At the r²SCAN+U+rVV10 level, high-temperature clinoenstatite (MgSiO3) in C2/c (no spin) shows a volume of 10.7 Å³/atom. Measurements on MgSiO3 (Pbca) find a volume of 10.39 Å³/atom (diffraction).